| Formula | Symmetry | Functional | Calculated bandgap energy [eV] | experimental value |
|---|---|---|---|---|
| rutile GeO2 | P42/mnm | r2SCAN0 | 5.43 | band gap 4.68 eV (rutile, 10 K, optical absorption) |
| Ga$_{5}$SbAs$_{4}$ | I-4, #82 | r2SCAN+rVV10 | 0.87 | - |